Hf1 Pd4 Pt3 in Immm, (0 1 0) facet, film thickness 4.0 Å by r²SCAN (remark: doubtful) → N(E) within ~0.2 eV of E_F 0.794 states/eV per atom
Ag3AsS4 in Pmn21 by GGA-PBEsol → atomic volume 21.7 A^3/atom [experimental value: volume 22.33 Å³/atom (diffraction)]